ZrVW (Imma, No. 74) (-1.2% biaxial strain in the (010) plane) was studied in GGA-PBE, where its lattice parameter a equals 5.246 Å, its unit-cell parameter b equals 5.400 Å, its c equals 7.390 Å, its ρ_calc equals 10.34 g cm⁻³, its average nearest-neighbor distance equals 2.776 Å and its smallest first-neighbour distance of zirconium equals 3.067 Å.

In the lab, FeB (Pnma) shows a = 5.501, b = 2.948, c = 4.06 Å (powder X-ray diffraction, on the paper's own axes) and a density of 6.71 g/cm³ (X-ray density). beta-FeB (Pnma) (no spin) was studied in GGA-PBE, where its lattice parameter a equals 5.218 Å, its unit-cell parameter b equals 3.101 Å, its c equals 3.908 Å, its ρ_calc equals 7.001 g cm⁻³ and its average nearest-neighbor distance equals 1.968 Å.

Within GGA-PBEsol, BiRuAl2O6 (R3) (at 5 GPa) is found to have a lattice parameter a of 5.157 Å, a c of 13.24 Å, a ρ_calc of 7.512 g cm⁻³ and an average nearest-neighbor distance of 1.924 Å.

La₃Ti₂N₃O₄ (I-4m2, No. 119) (+2% uniaxial strain along [110]) was studied in GGA-PBE, where its lattice parameter a equals 3.979 Å, its c equals 20.64 Å, its ρ_calc equals 6.289 g cm⁻³, its average nearest-neighbor distance equals 2.153 Å, its smallest first-neighbour distance of titanium equals 1.926 Å and its maximum distance from Ti to its first-shell neighbors equals 2.004 Å.